[DFT-PBEsol] famatinite Cu₃SbS₄, antimony-site silicon, substituted fraction x = 1/4: electronic density of states near the Fermi level (within about 0.4 eV) = 0.298 states/eV per atom
[DFT-PBEsol] Sb3N5 (Cmcm), (001) surface, 10.4 Å film: mean distance to the closest neighbouring atom = 2.036 Å, slab thickness between the outermost nuclei = 8.656 Å, shortest interatomic distance d_min = 1.933 Å
[DFT-PBEsol] TiW₆ (C2/m): shortest interatomic distance d_min = 2.702 Å
[DFT-PBEsol] (112̄0)-oriented 1H-CaAlSi surface, film 16.8 angstroms in thickness: computed bandgap energy = 0.00 eV; vs measured: bulk CaAlSi (P-6m2): band gap 0 eV (a metal, no gap)
[DFT-PBEsol] MnSnO3 (R3c) (remark: not the ground state; doubtful: the average over energy may be far from the value at the Fermi level itself, and can even change the other way): electronic density of states near the Fermi level (within about 0.4 eV) = 0.124 states/eV per atom, spin polarisation of the electronic states near the Fermi level = 71.44 %
[HSE06@PBE] ordered MoS₀.₅Se₁.₅ (P2₁/m): computed lowest direct band-gap energy E_dir = 1.563 eV
[SevenNet-l3i5 (machine-learned potential)] FePd (R-3m), (11-20) surface, 6.7 Å film: surface energy σ = 1.56 J/m²
[optB88-vdW] (001)-oriented CaAgZn surface (C2/m), film 15.9 angstroms in thickness (remark: doubtful: it includes the strain energy of another functional's geometry): surface energy σ = 0.91 J/m²
[PET-OMat-S (machine-learned potential)] In4B4N4AsP3 (P3m1): single-crystal elastic constant C44 = 48.51 GPa, highest zone-center phonon frequency of the computed cell = 914.9 1/cm, enthalpy of mixing ΔH_mix from the P3m1 end members InBNP and InBNAs = 0.057 meV atom⁻¹
[PBE+D3(BJ)] In₂NCl (Pmn2₁), sheet, 1 monolayer: formation enthalpy = -0.06 eV per atom
[r2SCAN+D3(BJ)] (110)-oriented SrCaSbI surface (P4/mmm), film 13.2 angstroms in thickness: surface energy σ = 0.36 J/m²
[EAM (force field)] tetrataenite (NiFe): average volume per atom = 10.3 Å^3/atom; vs measured: volume 11.49 Å³/atom (diffraction)
[DFT-PBEsol] tetragonal platinum(II) sulfide, neutral sulfur-on-platinum antisite defect, -0.75% biaxial strain in the (001) plane, 32-atom supercell: computed largest gap near E_F = 0.556 eV, computed HOMO-LUMO energy gap ΔE_HL = 0.556 eV; vs measured: PtS (tetragonal, B17, P42/mmc): band gap 0.64 eV (polycrystal, thermal gap, p-type)
[r2SCAN+D3(BJ)] ZrSn₂PtSe₈ (P2/m): formation enthalpy = -0.67 eV per atom
[SevenNet-l3i5 (machine-learned potential)] (112̄0)-oriented ordered Ga₀.₅In₀.₅Sb surface (P3m1), film 6.8 angstroms in thickness: surface energy σ = 0.30 J/m²
[DFT-PBE] (111)-oriented triiron silicide surface (Pm3̄m), film 6.2 angstroms in thickness: mean distance to the closest neighbouring atom = 2.505 Å, slab thickness between the outermost nuclei = 4.315 Å, shortest interatomic distance d_min = 2.498 Å